First-principles data

We ran DFT (PBEsol) on K2GaBiO4 (P2/m) (remark: without LO-TO splitting) and found that its highest Γ-point phonon frequency is 486 cm⁻¹.
When Ga5N2PAs2 (R3m) is calculated with DFT (PBEsol) (remark: without LO-TO splitting), the highest Γ-point phonon frequency is 600 cm⁻¹.
When GePtO₄ (Cmmm, no. 65) is calculated with DFT (PBEsol) (remark: without LO-TO splitting), the highest Γ-point phonon frequency is 801 cm⁻¹.
When W₄TaN₅ (P6̄m2, no. 187) is calculated with DFT (PBEsol) (remark: without LO-TO splitting), the highest Γ-point phonon frequency is 541 cm⁻¹.
We ran DFT (PBEsol) on Sn₂AsS (R3̄m, no. 166) (uniaxial strain ∥ [112̄0]: -3.6%, transverse dimensions constant) (remark: without LO-TO splitting) and found that its highest Γ-point phonon frequency is 174 cm⁻¹.
We ran PET-OMAD-S+D3(BJ) (machine-learned potential) on SrCuBiSe₃ (P2₁/m, no. 11) (remark: without LO-TO splitting) and found that its highest Γ-point phonon frequency is 189 cm⁻¹.
We ran hybrid DFT (HSE06) on LaSbO₄ (lanthanum orthoantimonate) (I4₁/a, no. 88) (remark: without LO-TO splitting) and found that its highest Γ-point phonon frequency is 756 cm⁻¹.
We ran PET-OMat-S+D3(BJ) (machine-learned potential) on BeCdSn₂As₄ (I4̄, no. 82) (remark: without LO-TO splitting) and found that its highest Γ-point phonon frequency is 503 cm⁻¹.
When InAl2N3 (P3m1) (+2.25% biaxial strain in the (10-10) plane, other dimensions held) is calculated with DFT (r2SCAN) (remark: without LO-TO splitting), the highest Γ-point phonon frequency is 798 cm⁻¹.
When SrRuHgH₆ (R3m, no. 160) is calculated with AM05 (remark: without LO-TO splitting), the highest Γ-point phonon frequency is 1863 cm⁻¹.
When TiNbVBi (I4/mmm) is calculated with DFT (PBEsol) (remark: without LO-TO splitting), the highest Γ-point phonon frequency is 252 cm⁻¹.
When NaCd2AlS4 (I-42m) is calculated with hybrid DFT (HSE06) (remark: without LO-TO splitting), the highest Γ-point phonon frequency is 440 cm⁻¹.
When RaCu₂Cl₆ (Immm, no. 71) (lattice fixed to that of RaAg₂Cl₆) is calculated with DFT (r2SCAN) (remark: without LO-TO splitting), the highest Γ-point phonon frequency is 342 cm⁻¹.
We ran DFT (r2SCAN) on In₄Al₂AsSb₅ (P3m1, no. 156) (biaxial ε_∥ = -2%, (0001) plane) (remark: without LO-TO splitting) and found that its highest Γ-point phonon frequency is 324 cm⁻¹.
We ran HSE12s on FeSi (Pm-3m) (remark: without LO-TO splitting) and found that its highest Γ-point phonon frequency is 330 cm⁻¹. When FeSi (cubic, P213) is measured, the highest zone-centre phonon is 466 cm⁻¹ (single crystal, 20 K, infrared reflectivity with Kramers-Kronig analysis).
When TaPb₂CGe₂ (I4̄m2, no. 119) is calculated with SevenNet-0 (machine-learned potential) (remark: without LO-TO splitting), the highest Γ-point phonon frequency is 454 cm⁻¹.